| Formula | Space group | Case | experiment | Functional | Remark | Result |
|---|---|---|---|---|---|---|
| monoclinic CsBC2F8 | P21/m | - | volume 15.45 Å³/atom (diffraction) | r2SCAN meta-GGA | - | volume per atom 15 Å³/atom |
| tetragonal NiPtCo3Fe5 | P4mm | - | - | HSE06 hybrid DFT | doubtful: it includes the strain energy of another functional's geometry | formation energy from the elements -0.4 eV atom⁻¹ |
| Au5Al | P-62m | (10-10) surface, 12.9 Å film | - | DFT (PBEsol) | - | surface formation energy 1.1 J/m2 |
| orthorhombic Al2Fe3 | Fdd2 | - | - | r2SCAN meta-GGA | - | calculated energy band gap 0.0 eV |